{"compound": "Al8Au4CaSi", "space_group": "P4mm", "system": "Pt incorporated on the Au sublattice (site 4 of 4), 1 in 8", "method": "r2SCAN-L", "remark": "doubtful: it includes the strain energy of another functional's geometry", "ΔE_sub [eV]": -1.25}
{"compound": "KO6Ru2Sc", "space_group": "Imm2", "method": "r2SCAN", "density of states within about 0.4 eV of the Fermi energy [states/eV per atom]": 0.282, "DOS spin polarization near E_F [%]": -83.15, "maximum atom-resolved spin moment [μB]": 1.178}
{"compound": "Zn4B6O13", "space_group": "I-43m", "system": "Ga substituting for Zn, 1 in 8", "method": "SCAN+rVV10", "calculated largest spacing between adjacent energy levels near the Fermi level [eV]": 2.826, "calculated electronic gap between occupied and empty levels [eV]": 0.621, "expt.": "undoped Zn4B6O13 (I-43m): band gap 5.71 eV (UV cutoff edge in transmission)"}
{"compound": "AcHO2", "space_group": "P21/m", "method": "BEEF-vdW", "directional harmonic mean hole mass ⟨1/m_h*⟩⁻¹ [mₑ]": 3.546}
{"compound": "Ca2CoCuO4", "space_group": "Cmmm", "method": "r2SCAN+rVV10", "remark": "doubtful", "ΔH_f [eV/atom]": -2.03}
{"compound": "orthorhombic P2Si", "space_group": "Pnma", "system": "two-dimensional structure, 2 layers", "method": "LDA", "IP [eV]": 5.84}
{"compound": "Br6MgMn", "space_group": "P-1", "method": "PBEsol", "remark": "doubtful: it relaxed to a cell whose proportions differ from the given one's by over 8%", "CBM effective mass [mₑ]": 1.27}
{"compound": "HfSe2Te2Ti", "space_group": "Cm", "system": "two-dimensional structure, 1 layer", "method": "r2SCAN-L", "density of states within about 0.2 eV of the Fermi energy [states/eV per atom]": 0.250}
{"compound": "Ca3Mg4La", "space_group": "P4/mmm", "system": "neutral Mg vacancy (next to 4 Ca and 4 La), 32-atom cell", "method": "r2SCAN", "mean outward relaxation of the nearest neighbours around the defect [Å]": -0.144, "maximum host-atom displacement [Å]": 0.312}
{"compound": "Al3Ni2U", "space_group": "Cmmm", "system": "La incorporated on the U sublattice, 1 in 6", "method": "r2SCAN", "density of states within about 0.4 eV of the Fermi energy [states/eV per atom]": 0.609, "DOS spin polarization near E_F [%]": 6.57, "total magnetization of the cell [μB]": 2.31, "maximum atom-resolved spin moment [μB]": 2.288}
{"compound": "Ba4I4Po", "space_group": "C2/m", "method": "PBEsol", "ΔH_f [eV/atom]": -1.71}
{"compound": "Ti5V8", "space_group": "R-3m", "method": "LDA", "density of states within about 0.4 eV of the Fermi energy [states/eV per atom]": 1.678}
{"compound": "AuGa", "system": "(10-10) film, about 10 Å thick, with Si for the outermost Ga", "method": "BEEF-vdW", "remark": "doubtful", "density of states within about 0.2 eV of the Fermi energy [states/eV per atom]": 0.345}
{"compound": "MgZnIn", "system": "(11-20) film, about 9 Å thick, with Sn for the outermost In", "method": "WC", "calculated band-gap energy [eV]": 0.00}
{"compound": "CuNiIrS4", "space_group": "Imma", "system": "Co substituting for Ni, 1 in 4", "method": "PBEsol", "lattice parameter along the a axis [Å]": 6.722, "lattice constant b [Å]": 6.901, "c [Å]": 9.569, "average distance from the impurity site to the 6 nearest atoms [Å]": 2.251, "relative change in volume per atom [%]": -0.410}
{"compound": "AlMoTi2", "system": "thin (110)-oriented layer, about 14 Å thick, with Nb for the outermost Ti", "method": "LDA+SOC", "workfunction [eV]": 5.01}
{"compound": "Cu5AlP", "space_group": "P4/mmm", "system": "neutral H interstitial, 28-atom cell", "method": "PBEsol", "density of states within about 0.4 eV of the Fermi energy [states/eV per atom]": 0.271}
{"compound": "CaMg6Y", "space_group": "P4/mmm", "method": "LAK", "density of states within about 0.4 eV of the Fermi energy [states/eV per atom]": 0.641}
{"compound": "AuCu2Sn3", "space_group": "P63/mmc", "method": "LAK", "density of states within about 0.4 eV of the Fermi energy [states/eV per atom]": 0.327}
{"compound": "Ti2GeO6", "space_group": "C2/c", "system": "(001) surface, 10.1 Å film", "method": "PBEsol", "IP [eV]": 7.48}
{"compound": "WSi4C5", "space_group": "R3m", "system": "Ga substituting for Si (site 4 of 4), 1 in 16", "method": "PET-MAD-S 1.6 (machine-learned potential)", "remark": "doubtful: the cells may differ in a second way, such as a distortion that only some of them made, so their differences needn't come from the stated change", "ΔE_sub [eV]": 1.85}
{"compound": "Nb5PdSe8", "space_group": "Pm", "system": "far pair", "method": "HISS", "remark": "doubtful: it includes the strain energy of another functional's geometry", "pair association energy (negative favors association) [eV]": 0.071}
{"compound": "NaHgF3", "space_group": "R3c", "system": "neutral Na-on-Hg antisite, 40-atom cell", "method": "r2SCAN", "calculated largest spacing between adjacent energy levels near the Fermi level [eV]": 2.344, "calculated electronic gap between occupied and empty levels [eV]": 0.000}
{"compound": "CoIrMnSi", "space_group": "Imm2", "method": "r2SCAN", "speed of sound (longitudinal, polycrystalline) [km s⁻¹]": 5.717, "v_t (polycrystal) [km s⁻¹]": 2.908, "Debye temperature derived from elastic moduli [K]": 419.6}